DFT results

high quartz (SiO₂), at 5 GPa
functional: LDA
theoretical smallest direct gap: 7.248 eV
experiment: SiO2 (P42/mnm) at ambient pressure: optical gap 8.75 eV (single crystal, 290 K, optical absorption threshold)

LaFe₃Si₂ in P6/mmm, spins alternating (0001) planes
functional: PBE
density of states within about 0.4 eV of the Fermi level: 0.930 states/eV per atom
largest spin moment on one atom: 1.583 μB
energy relative to the ferromagnetic start: -20.36 meV per Fe atom

Hf₃SiO₈ in Cmmm, Pmmm order
functional: r2SCAN
volume: 11.2 Å³ per atom

Au5Sn in R32, -1.5% biaxial strain in the (0001) plane
functional: PET-OMAD-S (machine-learned potential)
energy relative to the unstrained cell: 2.024 meV/atom
mean in-plane stress, positive in tension: -1.796 GPa

LiNbS₂ in P3m1
functional: PBE
remark: doubtful: it includes the strain energy of another functional's geometry
energy relative to the P63/mmc order: 221.1 meV/atom

rock-salt GaP in Fm-3m
functional: PBE
longitudinal speed of sound in a polycrystal: 5.154 km/s
transverse speed of sound in a polycrystal: 2.528 km/s
elastic Debye temperature: 327.6 K
experiment: GaP (F-43m): longitudinal speed of sound 6.32 km/s (298 K), transverse speed of sound 3.75 km/s; GaP (cubic, F-43m): Debye temperature 445 K (300 K)

SrAu5 in P6/mmm
functional: PW91
density of states within about 0.2 eV of the Fermi level: 0.350 states/eV per atom

SnSiO₄ in C222₁
functional: PBE+D3(BJ)
theoretical smallest direct gap: 3.100 eV

Mn₂NiCuSb₂ in R3m, +1.6% uniaxial strain along [0001]
functional: r2SCAN
density of states within about 0.2 eV of the Fermi level: 0.188 states/eV per atom
spin polarisation near the Fermi level: 69.56 %
largest spin moment on one atom: 4.152 μB

Mn₂ZnAl in P4/mmm, -0.8% uniaxial strain along [001]
functional: PBE
net moment: 1.26 μB per atom

Pb2ZrRuO6 in I4/m
functional: optB88-vdW
density of states within about 0.2 eV of the Fermi level: 0.306 states/eV per atom
spin polarisation near the Fermi level: -88.66 %
largest spin moment on one atom: 1.322 μB

MnTiO₄ in Cmmm
functional: LAK
largest spin moment on one atom: 2.779 μB

SrMnPb₂ in P4/nmm
functional: PET-OMat-S (machine-learned potential)
energy of formation: -0.05 eV per atom

YInO3 in R3c
functional: MACE-MPA-0 (machine-learned potential)
energy of formation: -2.68 eV per atom

antifluorite Li₂S in Fm-3m, -2% biaxial strain in the (001) plane
functional: AM05
remark: without LO-TO splitting
top optical phonon: 400 cm⁻¹
experiment: unstrained Li2S (Fm-3m): highest zone-centre phonon 373 cm⁻¹ (powder, Raman spectroscopy)

Al3B5N8 in Pmm2
functional: r2SCAN
remark: doubtful
hole mass (harmonic mean over directions): 1.252 m_e